With PBEsol, we obtain for SrGaSn [No. 156] an Allen–Dynes logarithmic average frequency of 7.1 meV, a defect-free London length λL of 74 nm, a ξ0 (clean limit) of 97 nm, a superconducting gap variation over the Fermi surface of 44 % and a product λ⟨ω²⟩ of EPC constant and mean square phonon frequency of 77 meV².

With r²SCAN+rVV10, we obtain for BiIn2Te4 [I4/m] (remark: without LO-TO splitting) a highest Γ-point phonon frequency of 193 cm^-1.

With Boltzmann transport at a constant relaxation time (r²SCAN's bands fitted to HSE06's, with spin-orbit coupling), we obtain for Cs3GeTe3 [No. 15] a maximum n-type power factor at 600 K (τ = 10 fs) of 11.1 μW/(cm K²), a peak thermoelectric power factor (PF) for electrons along the most favorable axis at 600 K with a constant relaxation time of 10 fs of 15.9 μW/(cm K²), a p-type PF_max (600 K, τ = 10 fs) of 5.5 μW/(cm K²), a maximum p-type power factor along the best axis at 600 K (τ = 10 fs) of 9.4 μW/(cm K²), a conductivity mass for n-type doping of 10²¹ cm⁻³ at 600 K of 2.06 m0 and a thermopower at 600 K for electron doping of 10²¹ cm⁻³ within the constant scattering time approximation of -29 μV K⁻¹.

Calculations on FeCo2Be [No. 225] with r2SCAN yield a formation enthalpy of -0.15 eV/atom.

With Boltzmann equation in PET-MAD, on a structure that the potential relaxed and DFT didn't, we obtain for Al2GeTe [No. 115] (temperature: 300) a proportion of lattice thermal conductivity due to interband phonon tunnelling at 300 K (Boltzmann transport, machine-learned interatomic potential) of 0.10 %, a four-phonon scattering fraction for heat-carrying phonons at 300 K (BTE, MLIP) of 9.9 %, a Λ50 at 300 K (phonon BTE, MLIP) of 347.1 nm, an aa component of the lattice thermal conductivity tensor at 300 K (phonon Boltzmann equation, ML interatomic potential) of 31.50 W m-1 K-1, a κL along b at 300 K (BTE, MLIP) of 31.50 W m-1 K-1 and a c-axis lattice thermal conductivity at 300 K from the Boltzmann transport equation with a machine-learned potential of 30.64 W m-1 K-1.

Calculations on RuAlB [No. 63] with r2SCAN yield a ρ_calc of 6.98 g/cm³, an energy above the convex hull of competing phases of 276 meV/atom, a cohesive energy Ec of 5.62 eV/atom and a total DOS at the Fermi energy of 0.45 per eV per atom.

Experimentally, BaSnO3 (Pm-3m) has a volume of 13.87 Å³/atom (diffraction). Calculations on cubic BaSnO3 with r2SCAN yield a V/N of 14.1 Å³ per atom.

With PBEsol, with HSE06's band energies, we obtain for Th2CO2 [No. 164] (carriers: both) a percentage of n-type resistivity due to acoustic-phonon scattering, rounded to the nearest 5% of 5 %, a conduction-band density-of-states mass from the HSE06 band structure of 1.40 m0, a μh (best axis, full matrix elements) of 8 cm² V⁻¹ s⁻¹, a μp in the basal plane of a uniaxial (tetragonal, trigonal or hexagonal) crystal of 6 cm² V⁻¹ s⁻¹, a c-axis hole mobility (tetragonal, trigonal or hexagonal crystal) of 8 cm² V⁻¹ s⁻¹ and a hole mobility weighted by the density-of-states effective mass to the power 3/2 of 87 cm² V⁻¹ s⁻¹.

With r2SCAN, we obtain for CaAsPO6 [P-6c2] a formation enthalpy of -2.22 eV/atom.

Calculations on InSb3O6 [No. 14] with r²SCAN+rVV10 yield a magnetic moment per atom of 0.00 μB/atom.

Calculations on Ba4Fe4O11 [No. 139] with r2SCAN yield a maximum atomic magnetic moment μ_max of 3.76 Bohr magnetons and a magnetic polarization J of 0.00 T.

Calculations on TbB3O6 [No. 60] with r2SCAN yield a ρ_calc of 4.89 g/cm³ and an energy above the convex hull of competing phases of 26 meV/atom.